DFT results

Sr2CuO2Br2 (No. 139)
functional: r2SCAN+U+rVV10
average volume per atom: 19 A^3/atom
lab value: volume = 19.50 Å³/atom (diffraction)

SrZnAl (No. 64)
functional: r2SCAN meta-GGA
average volume per atom: 26 A^3/atom

TiNbFe4 (F-43m)
functional: r2SCAN meta-GGA
average volume per atom: 13 A^3/atom

CsK2AsF6 (P21/c)
functional: r2SCAN meta-GGA
average volume per atom: 20 A^3/atom

Ba2Ti6O11N2 (No. 8)
functional: r2SCAN meta-GGA
average volume per atom: 13 A^3/atom

Y6AuP2Se3 (No. 12)
functional: r2SCAN meta-GGA
average volume per atom: 24 A^3/atom

Cs4NpBr7 (No. 12)
functional: r2SCAN+U
average volume per atom: 46 A^3/atom

K2SrCu3F12 (No. 166)
functional: r2SCAN meta-GGA
average volume per atom: 14 A^3/atom

BiAsSe3 (No. 11)
functional: r2SCAN+rVV10
average volume per atom: 31 A^3/atom

CsKPdCl6 (No. 149)
functional: r2SCAN+rVV10
average volume per atom: 34 A^3/atom

Mg2Co3Si (No. 194)
functional: r2SCAN meta-GGA
average volume per atom: 13 A^3/atom

C4H16CaCl2N8O4 (No. 14)
functional: r2SCAN+rVV10
average volume per atom: 10 A^3/atom

K3WO(SH)S3 (No. 31)
functional: r2SCAN+rVV10
average volume per atom: 24 A^3/atom

CaPdIO6 (No. 163)
functional: r2SCAN meta-GGA
average volume per atom: 13 A^3/atom

Ac2SnCl2 (No. 164)
functional: r2SCAN+rVV10
average volume per atom: 34 A^3/atom

Cs2RbLuF6 (No. 225)
functional: r2SCAN meta-GGA
average volume per atom: 22 A^3/atom